First-principles data

MgZnO2 (space group Pmmn, no. 59), -1.5% biaxial strain in the (100) plane | r2SCAN | lattice constant a 3.033 Å | lattice constant b 4.168 Å | lattice constant c 5.899 Å | density 5.418 g/cm³ | mean distance to the nearest neighbour 2.084 Å | shortest distance from O to its first shell of neighbours 2.084 Å
CsK2TlCl4 (space group P2/m, no. 10), +2.4% biaxial strain in the (001) plane | r2SCAN | lattice constant a 8.114 Å | lattice constant b 4.683 Å | lattice constant c 7.858 Å | density 3.299 g/cm³ | mean distance to the nearest neighbour 3.209 Å | shortest distance from Tl to its first shell of neighbours 3.296 Å
KLiPdCl6 (space group P312, no. 149) | r2SCAN | lattice constant a 6.326 Å | lattice constant c 6.947 Å | density 2.519 g/cm³ | mean distance to the nearest neighbour 2.443 Å | shortest distance from Cl to its first shell of neighbours 2.333 Å | longest distance from Cl to its first shell of neighbours 2.527 Å
TaNbCo2Si2 (space group P-4m2, no. 115) | HSE06 | lattice constant a 3.938 Å | lattice constant c 5.570 Å | density 8.608 g/cm³ | mean distance to the nearest neighbour 2.411 Å | mean distance from Si to its 4 nearest neighbours 2.412 Å
SnGe8Pb3 (space group Pmm2, no. 25) | PBEsol | lattice constant a 4.204 Å | lattice constant b 4.298 Å | lattice constant c 18.61 Å | density 6.524 g/cm³ | mean distance to the nearest neighbour 2.579 Å | shortest distance from Ge to its first shell of neighbours 2.506 Å
MgHg6Se5Te2 (space group R3m, no. 160) | r2SCAN | lattice constant a 4.442 Å | lattice constant c 75.85 Å | density 7.217 g/cm³ | mean distance to the nearest neighbour 2.689 Å
CuBS2 (space group I-42d, no. 122), +1% biaxial strain in the (110) plane | r2SCAN | lattice constant a 4.999 Å | lattice constant c 9.133 Å | density 4.031 g/cm³ | mean distance to the nearest neighbour 2.031 Å | shortest distance from B to its first shell of neighbours 1.953 Å | longest distance from B to its first shell of neighbours 1.963 Å; vs experiment: unstrained CuBS2 (I-42d): a = 5.044, c = 8.947 Å (powder X-ray diffraction)
Cd4Zn3S5Te2 (space group R3m, no. 160) | r2SCAN | lattice constant a 4.119 Å | lattice constant c 72.32 Å | density 4.976 g/cm³ | mean distance to the nearest neighbour 2.483 Å | shortest distance from Cd to its first shell of neighbours 2.507 Å | longest distance from Cd to its first shell of neighbours 2.803 Å